HgZn5S4Te2 (space group #8) by DD-r²SCANH+SOC => calculated energy band gap 1.55 eV
CoIrSi4 (space group #166) by DFT-LDA => calculated energy band gap 0.00 eV
Al5As2Sb3 (space group R3m) by HSE06 hybrid DFT => calculated energy band gap 1.11 eV
ZrTiCSe (space group #160) by PBEsol+DMFT => calculated energy band gap 0.00 eV
W5Mo4 (space group #139) by DFT (PBEsol) => calculated energy band gap 0.00 eV
dipotassium tungstate (K2WO4) (space group #121) by HSE06 hybrid DFT => calculated energy band gap 5.93 eV
NbRhSi (space group #216) by WC => calculated energy band gap 0.42 eV
ScPt2Zn3 (space group #65) by HSEsol => calculated energy band gap 0.00 eV
NbMoSi4 (space group C2/m), at 4.5 GPa by AM05 => calculated energy band gap 0.00 eV
Na2PtI6 (space group #148), uniaxial strain ε = -3% along [11-20] by HSE06+D3(BJ) => calculated energy band gap 1.64 eV
kesterite copper zinc germanium sulfide, under biaxial strain of +1% in the (100) plane by HSE06 hybrid DFT => calculated energy band gap 1.97 eV [experiment: unstrained Cu2ZnGeS4 (I-4): band gap 2.11 eV (10 K, optical transmission)]
SrAsH (space group #11), under biaxial strain of -0.8% in the (010) plane by DD-RSH-CAM => calculated energy band gap 1.42 eV
ferroelectric lithium niobate (space group #161), uniaxial strain ε = +2.4% along [0001] by DD-r²SCANH => calculated energy band gap 5.72 eV [experiment: unstrained LiNbO3 (R3c): optical gap 3.8 eV (single crystal, approximate, absorption edge at 330 nm)]
LiN3 (space group R-3m) by HSE06 hybrid DFT => calculated energy band gap 5.13 eV
ZnIn2SnN4 (space group #82) by HSE06 hybrid DFT => calculated energy band gap 0.80 eV
SrMg2As2 (space group P-3m1), +4.5% uniaxial strain along [0001], other dimensions held by GW (G₀W₀@PBEsol) => calculated energy band gap 1.99 eV